Calculations on the (010) surface of Zr2SiGe (P21/m) (7.7 Å film) with PW91 (remark: doubtful: it includes the strain energy of another functional's geometry) yield a surface energy of 1.7 J/m2.

With PBE+D3(BJ), we obtain for VOCl (Pmmn) a volume of 16 Å³/atom. In the lab, it shows a volume of 16.44 Å³/atom (diffraction).